PET-MAD-S 1.6 (machine-learned potential) predicts that orthorhombic AlGaAs₂ (space group Pmn2₁, No. 31) has a cell volume per atom of 22.9 Å³ per atom.

r2SCAN gives bcc Fe (space group Im-3m) a cell volume per atom of 11.7 Å³ per atom. Measurements on it find a volume of 11.76 Å³/atom (298 K, diffraction).

PBE predicts that rhombohedral GaP (gallium phosphide) (space group R3̄m, No. 166) has a cell volume per atom of 21.1 Å³ per atom. In the lab, GaP (F-43m) shows a volume of 20.24 Å³/atom (diffraction).

PBE+D3 gives hexagonal AlLi (space group P6̄m2, No. 187) a cell volume per atom of 15.3 Å³ per atom.